O₈PdPt₂Zn₂ (C2) / HSE06 hybrid DFT / calculated band gap Eg: 2.42 eV
Co₂Fe₃Ni₇(001) surface (C2), 18.1 Å thin film / DFT (PBEsol) / surface energy σ: 2.53 J/m^2
YZn₃(001) surface (Pnma), 5.0 Å thin film / r2SCAN meta-GGA / work function Φ: 3.22 eV
GaIn₂Sb₃Te₉ (Cm) / DFT-LDA (remark: doubtful: it includes the strain energy of another functional's geometry) / formation energy from the elements: -0.15 eV atom⁻¹
Ca₄NSb₂ (I4/mmm) / r2SCAN meta-GGA / near-Fermi-level density of states (DOS, window half-width ≈ 0.2 eV): 0.460 states/eV per atom
MgSiTe₄Tl₂ (I4̄2m) / DFT (PBEsol) / formation energy from the elements: -0.36 eV atom⁻¹
Cs₅CuSb₂ (R3̄m) / DFT-LDA / calculated band gap Eg: 0.56 eV
Pd3Bi2S2 (I213), neutral Bi interstitial, 28-atom cell / HISS / near-Fermi-level density of states (DOS, window half-width ≈ 0.4 eV): 0.256 states/eV per atom
Hf4Nb2C3N3 (P2/m), neutral Hf vacancy (site 2 of 2), 24-atom cell, from the pure elements / DFT-LDA (remark: doubtful: it includes the strain energy of another functional's geometry) / energy of formation: 5.92 eV
CaNi₄Sn₂(101) surface (I4/mcm), 10.9 Å thin film / r2SCAN meta-GGA / near-Fermi-level density of states (DOS, window half-width ≈ 0.2 eV): 0.664 states/eV per atom
MgAl11N8As4 (Cm), close pair / HSE12s (remark: doubtful: it includes the strain energy of another functional's geometry) / pair interaction energy (negative = attractive): 1.063 eV
Cr4Rh4Ni5 (I4/m), (110) surface, 19.4 Å film / r2SCAN meta-GGA / net spin moment: 0.90 μ_B/atom
Al₂Se₄Zn (I4̄2m) / DFT (PBEsol) / calculated band gap Eg: 2.01 eV; vs observed: Al2Se4Zn (I-4): band gap = 3.52 eV (13 K, optical energy gap)
reidite (O₄SiZr), point defect Fe_Zr, 1 in every 8 substituted / HSE06 hybrid DFT / calculated width of the largest electronic gap close to EF: 2.909 eV / calculated ε(lowest unoccupied) − ε(highest occupied): 0.000 eV / total magnetic moment per cell: 5.996 μB / largest local magnetic moment (spin contribution): 4.256 μB; vs observed: undoped O4SiZr (amorphous): band gap = 6.0 eV
MoS₆Te₂W₃ (P3m1), point defect Vac_Te (q = 0) (next to 3 W), 36-atom supercell, elemental reference states / HSE06+D3(BJ) (remark: doubtful: it includes the strain energy of another functional's geometry) / energy of formation: 2.29 eV
Pb2CdSnTe4 (P4mm) / r2SCAN meta-GGA / formation energy from the elements: -0.41 eV atom⁻¹
MoSSe (P3m1), point defect Re_Mo (next to 3 S and 3 Se), 1 in every 12 substituted / rev-vdW-DF2 (remark: doubtful) / total magnetic moment per cell: 0.483 μB / largest local magnetic moment (spin contribution): 0.162 μB
alpha-O₈V₂Zn₃, point defect Te_Zn (site 1 of 2), 1 in every 6 substituted / HSE06 hybrid DFT (remark: doubtful) / calculated width of the largest electronic gap close to EF: 1.408 eV; vs observed: undoped O8V2Zn3 (Cmce): band gap = 2.96 eV (powder, UV-vis absorption edge with integrating sphere)
Mo₄Ta₄W₃(110) surface (C2/m), 13.3 Å thin film / DFT (PBEsol) / near-Fermi-level density of states (DOS, window half-width ≈ 0.2 eV): 0.699 states/eV per atom
AgHf₆Sb₂(101̄0) surface (P6̄2m), 6.7 Å thin film / DFT (PBEsol) / near-Fermi-level density of states (DOS, window half-width ≈ 0.2 eV): 1.353 states/eV per atom
Hf₂Ni₂Sn(100) surface (P4₂/mnm), 10.5 Å thin film / HISS / calculated band gap Eg: 0.00 eV
Ge₂ScY₂ (P4/mbm) / vdW-DF3-opt1 (remark: doubtful: it includes the strain energy of another functional's geometry) / formation energy from the elements: -0.90 eV atom⁻¹
BiO₈V₂Y (I4̄m2), point defect H_O (site 2 of 2), 4.17% H substitution / DFT (PBEsol) / total magnetic moment per cell: 1 μB
Y2SiSe (P4/mmm), neutral Y vacancy (next to 4 Se and 2 Si), 32-atom cell, from the pure elements / DFT (PBEsol) / energy of formation: 4.18 eV